formula & symmetry & case & theory & remark & result & experiment \\
\hline
Ti4GeSi & P4/mcc & (101) surface, 9.6 Å film & DFT-r2SCAN & - & γ_surf 2.10 J m⁻² & - \\
CaCuAs & I41md & - & MACE-MPA-0 (machine-learned potential) & - & Hill shear modulus 33.42 GPa; aggregate Young's modulus Y (VRH) 85.42 GPa; elastic stiffness coefficient c11 108.9 GPa; elastic stiffness coefficient c12 30.29 GPa; elastic stiffness coefficient c13 41.69 GPa; elastic stiffness coefficient c33 138.8 GPa & - \\
(010) Pb5S2SeTe2 surface & Imm2 & 9.3 Å film & SevenNet-0 (machine-learned potential) & - & γ_surf 0.14 J m⁻² & - \\
Zr5Sn3P & P63/mcm & Bi(P), 1 in 4 & DFT-PBEsol & - & substitutional energy 3.40 eV & - \\
(101) Ti2Te surface & I4/mmm & 13.0 Å film & HISS & - & theoretical band-gap energy 0.00 eV & - \\
Au6Cu & P4/mmm & V(Au)[0] (12-fold site), 28-atom cell, Cu-rich & DFT-PBEsol & - & formation energy 0.73 eV & - \\
YFe4Ni8 & C2/m & Fe(Ni)[0] (14-fold site), 26-atom cell, from the pure elements & SevenNet-0 (machine-learned potential) & - & formation energy -0.05 eV & - \\
monoclinic wolframite scandium niobate & - & - & HISS & - & theoretical largest gap near EF 6.094 eV; theoretical gap between the highest occupied and lowest unoccupied levels 6.094 eV & band gap = 4.8 eV (monoclinic wolframite-type, powder, UV-vis diffuse reflectance) \\
AgLiCdSiSe4 & I-4 & - & DFT-r2SCAN & - & calculated density 4.792 g/cm³; mean nearest-neighbor separation 2.410 Å; a-axis lattice constant 5.791 Å; unit-cell edge length c 11.81 Å; mean Se–neighbor distance (4 nearest neighbors) 2.533 Å & - \\
Mg5Zn2In & Fmmm & neutral Mg interstitial, 32-atom cell & TM & - & density of electronic states g(E) within roughly 0.4 eV on either side of the Fermi level 0.392 states/eV per atom & - \\
(11-20) HfZrAsP surface & P-6m2 & 7.4 Å film & DFT-r2SCAN & - & density of electronic states g(E) within roughly 0.2 eV on either side of the Fermi level 0.588 states/eV per atom & - \\
ordered Ta0.5Nb1.5C & Pmn21 & V(C)[0] (next to 4 Nb and 2 Ta), 24-atom cell, from the pure elements & mBEEF & doubtful: it includes the strain energy of another functional's geometry & formation energy 3.21 eV & - \\
HfMoO5 & C2/c & - & DFT-r2SCAN & - & mean Hf–neighbor distance (6 nearest neighbors) 2.086 Å & - \\
NaLiBe2P2 & P-3m1 & Al(Be), 1 in 8 & HSE12 & - & theoretical largest gap near EF 2.153 eV; theoretical gap between the highest occupied and lowest unoccupied levels 0.000 eV & - \\
ordered Sn0.5Si0.5O2 & Cmmm & Bi(Si), 1 in 4 & DFT-r2SCAN & doubtful & total magnetization of the cell 0.375 μ_B; largest atomic spin magnetic moment 0.050 μ_B & - \\
SrPtGa3 & I4mm & Zn(Pt), 1 in 5 & DFT-PBEsol & - & density of electronic states g(E) within roughly 0.4 eV on either side of the Fermi level 0.407 states/eV per atom & - \\
Mn4FeNi5 & C2/m & V(Ni)[0] (site 3 of 3), 30-atom cell & DFT-HSE06 & - & density of electronic states g(E) within roughly 0.4 eV on either side of the Fermi level 0.207 states/eV per atom; spin polarization ratio near the Fermi energy 7.99 %; total magnetization of the cell 74 μ_B; largest atomic spin magnetic moment 4.097 μ_B & - \\
Ga2Al2PSbAs2 & Pm & - & PET-OMat-S (machine-learned potential) & - & bulk modulus 61 GPa & - \\
Sc3NiAl5 & P31m & Sc(Al)[0] (6-fold site), 27-atom cell, from the pure elements & OFR2 & doubtful: it includes the strain energy of another functional's geometry & formation energy 1.26 eV & - \\
NpSi & Cmcm & (001) surface, 10.2 Å film & DFT-PBEsol & - & work function φ 4.23 eV & - \\
stannite Cu2CdGeTe4 & - & Rh(Cd), 1 in 4 & vdW-DF3-opt2 & - & theoretical gap between the highest occupied and lowest unoccupied levels 0.000 eV & - \\
VW3N4 & Pmm2 & Vac(N)[0] (next to 2 V and 4 W), 32-atom cell, from the pure elements & DFT-HSE06 & doubtful: it includes the strain energy of another functional's geometry & formation energy 0.27 eV & - \\
(11-20) Li2MgZnN2 surface & R3m & 5.2 Å film & SCAN+rVV10 & doubtful: it includes the strain energy of another functional's geometry & γ_surf 1.54 J m⁻² & - \\
Y4CSn2 & I4/mmm & V(Sn)[0], 35-atom cell & DFT-r2SCAN & - & avg. 1NN radial relaxation around the defect (+ outward, − inward) 0.084 Å; maximum host-atom displacement 0.194 Å & - \\